First-principles data

Crystal; Space group; System; Theory; V/N [Å3/atom]; experiment
tetragonal AgGeAs; P4_2/mmc, no. 131; -; PET-OMAD-S (machine-learned potential); 22.0; -
orthorhombic PdS2; Pbca, no. 61; -; PBE+D3(BJ); 18.2; volume = 18.99 Å³/atom (diffraction)
In2B4NSb5; P3m1; -; GGA-PBEsol; 19.8; -
TiMo3Te8; P-6m2; -; vdW-DF-cx; 25.2; -
orthorhombic ZnCd2F6; Immm, no. 71; -; LDA; 11.6; -
orthorhombic Ni2FeMn; Pmmm, no. 47; -; GGA-PBEsol; 10.8; -
rhombohedral AlBiO3; R3m, no. 160; -; GGA-PBE; 11.6; -
WS3; P6/mmm; -; PET-MAD-S 1.6 (machine-learned potential); 27.1; -
rhombohedral GeGa2Te4; R3m, no. 160; -; LDA; 25.8; -
trigonal Mo2W2S7Se; P3m1, no. 156; -1.5% isotropic strain within the (0001) plane; PBE+D3(BJ); 17.2; -
Ru7Rh3; P-6m2; -; SevenNet-0 (machine-learned potential); 14.1; -
Ge; -; -; GGA-PBE; 23.9; volume = 22.63 Å³/atom (diffraction)
tetragonal AlIn6P7; I-4m2, no. 119; +3% isotropic strain within the (001) plane; MACE-MPA-0 (machine-learned potential); 26.3; -
Ta2VSi6; C222; +3% biaxial strain in the (001) plane; GGA-PBE; 14.9; -
tetragonal BiNaS2; I4_1/amd, no. 141; +1% isotropic strain within the (001) plane; r²SCAN; 23.6; -
monoclinic NiNaTe2; C2/c, no. 15; -; GGA-PBEsol; 25.0; -
rhombohedral SnAl2MgO6; R32, no. 155; -; r²SCAN; 9.5; -
monoclinic HfLi4CO6; C2, no. 5; -; MACE-MPA-0 (machine-learned potential); 11.5; -
WMo3SeTe7; P3m1; +0.75% biaxial strain in the (0001) plane; rVV10; 26.2; -
rhombohedral GaIn3As2P2; R3m, no. 160; -; LDA; 25.1; -
rhombohedral Al7Mo6; R-3m, no. 166; +0.8% axial strain in the [11-20] direction; SevenNet-0 (machine-learned potential); 15.3; -
rhombohedral ordered PbS0.5Se0.5; R3m, no. 160; -; GGA-PBE; 37.2; -
PtPdF8; C2; -0.5% uniaxial strain along [100]; GGA-PBE; 13.6; -
PbSiGe2; P-4m2; +0.5% biaxial strain in the (001) plane; LDA; 24.6; -
cubic perovskite SnBaO3; -; -; PET-OMat-S (machine-learned potential); 14.7; volume = 13.87 Å³/atom (diffraction)
tetragonal ZnCdMg2S4; I-42m, no. 121; +1.2% isotropic strain within the (001) plane; LDA; 22.0; -
monoclinic Cu4Ni3; C2/m, no. 12; -; MEAM (force field); 11.4; -
trigonal SnCdP2; P3m1, no. 156; +1.5% axial strain in the [11-20] direction; GGA-PBE; 26.7; -
1T-PtSe2; -; -; PBE+D3(BJ); 19.8; volume = 20.18 Å³/atom (diffraction)
MnZn3; P4/mmm; +0.75% biaxial strain in the (100) plane; GGA-PBE; 13.9; unstrained MnZn3 (Pm-3m): volume = 14.38 Å³/atom (diffraction)
tetragonal Sb2OSe2; P4/nmm, no. 129; -1% axial strain in the [100] direction; PBE+D3(BJ); 21.8; -
Cd5ZnTe6; R3; -; GGA-PBEsol; 33.1; -